Calculated properties

According to HSE06+D3, ilmenite-type manganese titanate (remark: D3 may have made this false) has a highest phonon frequency as q → 0 including the nonanalytic term of 780 cm-1.

As measured, FeS2 (Pa-3) has a cohesive energy of 1152.1 kJ/mol (298 K). At the diffusion Monte Carlo level, cubic iron disulfide (with r2SCAN cell and atomic positions) shows a cohesive energy of 3.17 eV atom⁻¹.

According to optB86b-vdW, orthorhombic perovskite neodymium scandate has an isotropic shear modulus of 85.2 GPa, an effective isotropic Young modulus Y of 219 GPa, a Poisson's ratio of a randomly oriented polycrystal of 0.285, an elastic modulus C11 of 278 GPa, an elastic modulus C12 of 112 GPa and an elastic modulus C13 of 129 GPa.

As measured, Tm (P63/mmc) has a shear modulus of 30.4 GPa, a Young's modulus of 74 GPa (hcp, 300 K), a Poisson's ratio of 0.213 (polycrystal, 295 K), a C11 of 92.5 GPa (ultrasonic velocities at room temperature) and a C12 of 33.5 GPa (ultrasonic velocities at room temperature). At the vdW-DF-cx level, hcp Tm in P63/mmc shows an isotropic shear modulus of 32.6 GPa, an effective isotropic Young modulus Y of 79.8 GPa, a Poisson's ratio of a randomly oriented polycrystal of 0.226, an elastic modulus C11 of 92.2 GPa, an elastic modulus C12 of 27.9 GPa and an elastic modulus C13 of 25.0 GPa.